Computed values

Crystal  Space group  Case  Method  Remark  Cell volume per atom [Å3/atom]  expt.
AlInF$_{4}$  C2/c  -  DFT (PBEsol)  -  13  -
V$_{6}$RuMo  P4/mmm  -  LAK  -  14  -
ZrTa$_{2}$MoB$_{4}$  Pmm2  -  TPSS  -  11  -
BaAl$_{2}$Sn$_{3}$  P6/mmm  -  r²SCAN+SOC  -  28  -
Pd$_{2}$Cu  P6$_{3}$/mmc  -  AM05  -  14  -
Ta$_{3}$Ir  Pm$\bar{3}$n  -  DFT (PBEsol)  -  17  -
InAl$_{2}$NAs$_{2}$  P3m1  -3% biaxial strain in the (0001) plane  PBEsol+D3(BJ)  -  19  -
Mg$_{3}$IrAu$_{2}$  P4/mmm  -  r²SCAN+D3(BJ)-ATM  -  16  -
Zn$_{6}$S$_{4}$SeTe  P3m1  -  DFT (r2SCAN)  -  21  -
SrGa$_{3}$  R$\bar{3}$m  -  BEEF-vdW  -  25  -
Ga$_{2}$AlSb$_{3}$  F222  -  PET-MAD-S 1.6 (machine-learned potential)  -  23  -
Ba$_{2}$SCl$_{2}$  P$\bar{3}$m1  -  rVV10  -  33  -
r-BS  -  -  rev-vdW-DF2  -  14  -
Sc$_{3}$WZn$_{2}$  P4/mmm  -  PET-OMat-S (machine-learned potential)  -  19  -
CdGeAs$_{2}$  P$\bar{4}$m2  -  PET-OMAD-S (machine-learned potential)  -  25  -
YTiInAl  P4mm  -  DFT (PBEsol)  not the ground state  21  -
SiAsS  P-1  -1.2% uniaxial strain along [100]  rVV10  -  24  -
AgH$_{4}$MoNO$_{4}$  I$\bar{4}$  -  PET-OMAD-S+D3(BJ) (machine-learned potential)  -  12  -
geikielite (MgTiO$_{3}$)  R$\bar{3}$  -  PET-OMAD-S (machine-learned potential)  -  10  volume 10.25 Å³/atom (diffraction)
VMoN  P4/nmm  -  vdW-DF2  -  12  -
orthorhombic ZnBaTe2O7  Ama2, #40  -2% biaxial strain in the (001) plane  MACE-MPA-0 (machine-learned potential)  -  15  unstrained ZnBaTe2O7 (Ama2): volume 14.12 Å³/atom (296 K, diffraction)
Ca$_{2}$Au$_{2}$SeTeF$_{2}$  P4mm  -  vdW-DF3-opt2  -  19  -
In$_{4}$PAsSb$_{2}$  Pmm2  -  optPBE-vdW  -  33  -
alpha-BeSO$_{4}$  -  -  DFT (PBEsol)  -  12  volume 11.59 Å³/atom (diffraction)
HfAlC$_{2}$  P4/mmm  -  AM05  -  11  -
FePd$_{2}$Al$_{3}$  P$\bar{3}$m1  -  DFT (r2SCAN)  not the ground state  14  -
LaYPt$_{2}$B$_{2}$N$_{2}$  P4mm  -  DFT (PBEsol)  -  14  -
InGa$_{2}$P$_{3}$  Cmc2$_{1}$  -  GFN1-xTB (tight binding)  -  23  -
PbCdSn$_{2}$Se$_{4}$  C2/m  -  HISS+SOC  -  27  -
AlB2-type ZrB$_{2}$  -  -  rev-vdW-DF2  -  10  volume 10.18 Å³/atom (diffraction)
Rh2O3(II)-type In$_{2}$O$_{3}$  -  -  hybrid DFT (HSE06)  -  12  In2O3 (R-3c): volume 12.61 Å³/atom (diffraction)
La$_{6}$N$_{4}$SeS  C2/m  -  vdW-DF3-opt1  -  21  -